{"formula": "rosiaite-type lead metaantimonate", "case": "+2.4% biaxial strain in the (10-10) plane", "xc": "DFT (r2SCAN)", "hole mass (harmonic mean over directions) [m_e]": 0.690, "energy relative to the unstrained cell [meV/atom]": 8.563, "mean in-plane stress, positive in tension [GPa]": 3.798}
{"formula": "Fe4N (tetrairon mononitride)", "sg": "Pm-3m", "case": "+0.5% uniaxial strain along [001]", "xc": "revPBE", "net magnetic moment [μB per atom]": 1.77, "measured": "unstrained Fe4N (Pm-3m): saturation moment per atom = 1.8 μB"}
{"formula": "Sc2InGaO6", "sg": "Cm", "case": "Cm order with 57% unlike pairs", "xc": "DFT-PBE", "volume [Å³ per atom]": 13.1}
{"formula": "Pd2TeSeS2", "sg": "Pc", "case": "+2.4% uniaxial strain along [001]", "xc": "hybrid DFT (HSE06)", "calculated smallest direct gap [eV]": 1.781}
{"formula": "Sr2Pd2In", "sg": "C2/c", "case": "-0.8% uniaxial strain along [001]", "xc": "DFT (r2SCAN)", "volume [Å³ per atom]": 25.6, "measured": "unstrained Sr2Pd2In (C2/c): volume = 25.54 Å³/atom (diffraction)"}
{"formula": "rock-salt CaS", "sg": "Fm-3m", "xc": "DFT-PBE", "volume [Å³ per atom]": 23.4, "measured": "volume = 23.03 Å³/atom (diffraction)"}
{"formula": "Cr2F5 (dichromium pentafluoride)", "sg": "C2/c", "xc": "DFT (r2SCAN)", "largest spin moment on one atom [μB]": 3.037, "measured": "ordered moment = 3.59 μB (for Cr, 2 K, neutron powder diffraction)"}
{"formula": "RuRhCo8", "sg": "P3m1", "case": "-1% uniaxial strain along [11-20]", "xc": "DFT-PBE", "lattice constant a [Å]": 2.572, "lattice constant c [Å]": 20.31, "density [g/cm³]": 9.709, "mean distance to the nearest neighbour [Å]": 2.486, "shortest distance from Rh to its first shell of neighbours [Å]": 2.545, "longest distance from Rh to its first shell of neighbours [Å]": 2.613}
{"formula": "In5As3Sb2", "sg": "C2", "xc": "DFT-PBE", "formation energy [eV per atom]": -0.18}
{"formula": "A15 Nb3Os", "sg": "Pm-3n", "xc": "DFT-PBE", "density of states within about 0.2 eV of the Fermi level [states/eV per atom]": 0.666}
{"formula": "body-centered cubic platinum", "xc": "DFT (r2SCAN)", "remark": "doubtful: it includes the strain energy of another functional's geometry", "energy relative to the fcc structure [meV/atom]": 94.11}
{"formula": "CsInHf2O6", "sg": "P4/mmm", "xc": "DFT-PBEsol", "remark": "doubtful: it includes the strain energy of another functional's geometry", "formation energy [eV per atom]": -2.43}
{"formula": "Sc2Hf3C4N", "sg": "R3m", "xc": "DFT-PBEsol", "volume [Å³ per atom]": 12.1}
{"formula": "Cd4ZnSeS4", "sg": "Cm", "case": "+2.4% uniaxial strain along [010], other dimensions held", "xc": "HSE06@PBE", "calculated band gap [eV]": 1.94}
{"formula": "Pb2HgS2Te", "sg": "I4mm", "xc": "DFT-PBE", "density [g/cm³]": 7.500, "mean distance to the nearest neighbour [Å]": 2.819, "lattice constant a [Å]": 4.188, "lattice constant c [Å]": 20.36, "mean distance from the Hg site to its first shell of neighbours [Å]": 2.609}
{"formula": "ordered Sn0.5Si0.5O2", "sg": "Pc", "case": "-1% biaxial strain in the (001) plane", "xc": "MACE-MPA-0 (machine-learned potential)", "energy relative to the unstrained cell [meV/atom]": 0.799, "mean in-plane stress, positive in tension [GPa]": -0.774}
{"formula": "TmV2F11", "sg": "I4/mcm", "xc": "PBE+U", "volume [Å³ per atom]": 13.4}
{"formula": "Nb2WTiO8", "sg": "Pm", "xc": "MACE-MPA-0 (machine-learned potential)", "remark": "without LO-TO splitting", "highest zone-center phonon frequency [cm⁻¹]": 550}
{"formula": "Hf3ZrS8", "sg": "Pmm2", "xc": "DFT-PBEsol", "mean electron effective mass [electron masses]": 0.46}
{"formula": "LuH3O3", "sg": "P6_3", "case": "+3% biaxial strain in the (11-20) plane", "xc": "TPSS", "remark": "doubtful: the cell may not be fully relaxed", "volume [Å³ per atom]": 8.0}
{"formula": "ThIr2", "sg": "Fd-3m", "xc": "SevenNet-0 (machine-learned potential)", "longitudinal speed of sound in a polycrystal [km/s]": 3.681, "transverse speed of sound in a polycrystal [km/s]": 1.246, "elastic Debye temperature [K]": 157.7, "measured": "Debye temperature = 230 K (calorimetric, T³ term of the low-temperature heat capacity)"}
{"formula": "In2BAs3", "sg": "P3m1", "xc": "DFT-PBEsol", "volume [Å³ per atom]": 23.1}
{"formula": "DyPtBi", "sg": "F-43m", "xc": "CHGNet 0.3.0 (machine-learned potential)", "remark": "not the ground state", "volume [Å³ per atom]": 25.6}
{"formula": "ZrPdS4", "sg": "P2/m", "xc": "r2SCAN+rVV10", "volume [Å³ per atom]": 20.6}